Computed values

crystal	symmetry	case	lab value	functional	remark	result
orthorhombic carbon diselenide	Pbcn	-	-	HSE06+D3	-	density 2.765 g/cm³; mean distance to the nearest neighbour 1.687 Å; lattice constant a 6.338 Å; lattice constant b 8.257 Å; lattice constant c 7.802 Å; mean distance from the Se site to its first shell of neighbours 1.687 Å
orthorhombic MnRu$_3$Co$_2$	Amm2	-	-	v2-sregTM	doubtful: a missing or small moment may come from starting with too little spin, or none	density of states within about 0.2 eV of the Fermi level 1.101 states/eV per atom
monoclinic K$_2$TlInSb$_2$	Cm	in the unit cell of K$_2$AlInSb$_2$	-	hybrid DFT (HSE06)	-	mean distance to the nearest neighbour 3.029 Å; mean distance from the Tl site to its 4 nearest neighbours 2.979 Å
monoclinic C$_2$H$_{12}$B$_2$N$_2$	P2$_1$/c	at a pressure of 2 GPa	C2H12B2N2 (P21/c) at ambient pressure: volume 7.55 Å³/atom (100 K, diffraction)	HSE06+D3	-	volume 7 Å³/atom
triclinic RuCo$_3$NiAg$_3$	P1	P1 configuration, 47% heteroatomic pairs	-	DFT (r2SCAN)	doubtful	energy relative to the P1 order with 40% unlike pairs 3.976 meV/atom
SrCa2Pt9	R-3m	-	-	MACE-MPA-0 (machine-learned potential)	-	shear modulus (Hill average) 54.49 GPa; Young's modulus (Hill average) 144.5 GPa; elastic constant C11 208.0 GPa; elastic constant C12 99.52 GPa; elastic constant C13 96.16 GPa; elastic constant C33 249.6 GPa
monoclinic IrGeTe$_4$	P2/m	in the unit cell of IrSnTe$_4$	-	hybrid DFT (HSE06)	-	calculated band gap 0.0 eV
orthorhombic B$_6$NP$_5$	Pmm2	-	-	GFN1-xTB (tight binding)	-	lowest optical phonon at the zone centre (negative if imaginary) 170.1 cm⁻¹
monoclinic Cs$_4$MgCdSn$_2$	C2/m	C2/m configuration, 33% heteroatomic pairs	-	DFT (r2SCAN)	-	formation energy -0.3 eV/atom
SnGeIn2O5	P3m1	-	-	r²SCAN+rVV10	-	volume 14 Å³/atom
orthorhombic ordered W$_{0.75}$Mo$_{0.25}$O$_3$	Pmmm	-	-	vdW-DF	-	lowest optical phonon at the zone centre (negative if imaginary) -389.7 cm⁻¹
Ca5Pb4Al	P4/mmm	-	-	PET-OMAD-S (machine-learned potential)	-	lowest optical phonon at the zone centre (negative if imaginary) 29.04 cm⁻¹
tetragonal AgAlSnTe$_4$	I$\bar{4}$	-	-	hybrid DFT (HSE06)	doubtful: it includes the strain energy of another functional's geometry	formation energy -0.4 eV/atom
tetragonal ScMn$_2$Ga$_5$	I4/mmm	AFM, alternating (101) planes	-	TM	-	magnetic moment 0.0 μB/atom
monoclinic AsS$_2$	C2/m	-	-	vdW-DF-C09	-	calculated smallest direct gap 1.435 eV
eriochalcite (H$_4$CuO$_2$Cl$_2$)	-	-	-	HSE06+D3(BJ)	-	magnetic moment 0.1 μB/atom